Simulation summary

Cu2CoGeTe4 in I-42m, tetragonal / WC (remark: not the ground state) / net magnetic moment μ 0.29 μ_B/atom
Co2Ru4Ni6Cu3 in C2/m, -2.25% uniaxial strain along [010] / DFT (PBEsol) / net magnetic moment μ 0.24 μ_B/atom
NiNa2Mn2O6 in R3 / DFT (r2SCAN) / net magnetic moment μ 0.18 μ_B/atom
CeSeF in P6_3/mmc, hexagonal, fixed CeSF cell / PBEsol+SOC / net magnetic moment μ 0.28 μ_B/atom
VCo2Ga in Fm-3m, cubic / DFT (PBEsol) / net magnetic moment μ 0.50 μ_B/atom [lab value: saturation moment per atom = 0.4825 μB (L2_1 cubic full Heusler, 0 K, vibrating sample magnetometry)]
Mn2Ir4InAl in P4/mmm, tetragonal / DFT (PBEsol) / net magnetic moment μ 1.01 μ_B/atom
Mn2ZnGa in P4/mmm, tetragonal / DFT (LDA) / net magnetic moment μ 1.24 μ_B/atom
Fe2Ru9Cu in P4/mmm, tetragonal, biaxial ε∥ = -1.5%, (001) plane / DFT (PBEsol) / net magnetic moment μ 0.00 μ_B/atom
CoMn in P4/mmm, tetragonal, fixed IrMn cell / DFT (PBEsol) / net magnetic moment μ 0.50 μ_B/atom
TiNiSi-type MnCoSi, biaxial ε∥ = +1%, (001) plane / optB88-vdW / net magnetic moment μ 1.08 μ_B/atom
Pb4MnSe2Te3 in I4mm, -2.4% biaxial strain in the (001) plane / DFT (PBEsol) (remark: not the ground state) / net magnetic moment μ 0.50 μ_B/atom
Ni2Cu4Al in R3m, -2.4% biaxial strain in the (0001) plane / DFT (r2SCAN) / net magnetic moment μ 0.08 μ_B/atom